First-principles data

| crystal | symmetry | system | theory | remark | result | measured |
|---|---|---|---|---|---|---|
| MoPt2 | P6/mmm, #191 | - | DFT (r2SCAN) | - | calculated density 17.50 g cm⁻³; mean nearest-neighbour distance 2.609 angstrom; lattice parameter a 4.465 angstrom; unit-cell edge length c 2.671 angstrom; mean bond length between the Pt site and its 11 nearest neighbours 2.772 angstrom | - |
| Li4CoSn2S7 | C2, #5 | - | mBEEF | - | highest spin magnetic moment among all atomic sites 2.470 μB | - |
| IF5 | Cmc2_1, #36 | at p = 4 GPa | HSE06+D3 | - | theoretical band-gap energy 6.1 eV | - |
| MgY3Ga2 | P4/mmm, #123 | - | DFT (r2SCAN) | - | lattice parameter a 3.630 angstrom; unit-cell edge length c 11.00 angstrom; calculated density 4.930 g cm⁻³; mean nearest-neighbour distance 3.113 angstrom | - |
| MgHg3S2Se2 | R3m, #160 | biaxially strained by -2% in the (0001) plane | DFT (r2SCAN) | - | reflectance at 589 nm 24.55 %; refractive index at a wavelength of 589 nm 2.869; imaginary refractive index (589 nm) 0.491; refractive index at a wavelength of 193 nm 2.431; imaginary refractive index (193 nm) 1.577 | - |
| Pt8SbP2 | C2/m, #12 | - | DFT (PBEsol) | - | heat of formation -0.3 eV per atom | - |
| Cs3RbSe2 | P-4m2, #115 | - | SevenNet-l3i5 (machine-learned potential) | - | bulk modulus 12 GPa | - |
| ZnSb2Te | R3m, #160 | - | r2SCAN+D3(BJ) | - | minimum optical phonon frequency ω_min at the Γ point (imaginary modes negative) 36.75 1/cm | - |
| Ba2SnGeO6 | P4/mmm, #123 | - | DFT (PBEsol) | - | minimum optical phonon frequency ω_min at the Γ point (imaginary modes negative) 33.70 1/cm | - |
| Fe2PdAlC | P4/mmm | - | DFT (r2SCAN) | doubtful | average volume per atom 12 Å³/atom | - |
| CoPt7 | Fm-3m, #225 | biaxially strained by +2% in the (001) plane | hybrid DFT (HSE06) | - | theoretical band-gap energy 0.0 eV | - |
| P2O3 | Cmc2_1, #36 | - | PBEsol+D3(BJ) | - | heat of formation -1.5 eV per atom | P4O6 (P21/m): formation enthalpy -1640.1 kJ/mol, or -1.6998 eV/atom (derived using P4O10 formation enthalpy of -2983.1 kJ/mol) |
| Cd5Cu | P4/mmm | - | DFT (PBEsol) | - | average DOS within approximately ±0.2 eV of the Fermi level 0.359 states/eV per atom | - |
| Sr2FeTaO6 | P4/mmm, #123 | - | DFT (r2SCAN) | - | average volume per atom 13 Å³/atom | Sr2FeTaO6 (P21/c): volume 12.57 Å³/atom (diffraction) |
| Ti3VS6 | R-3, #148 | - | hybrid DFT (HSE06) | - | average DOS within approximately ±0.2 eV of the Fermi level 0.283 states/eV per atom; electron spin polarization in an energy window around EF -8.06 %; highest spin magnetic moment among all atomic sites 2.112 μB | - |
| MgMnCoPt | F-43m, #216 | - | DFT-LDA | - | average volume per atom 13 Å³/atom | - |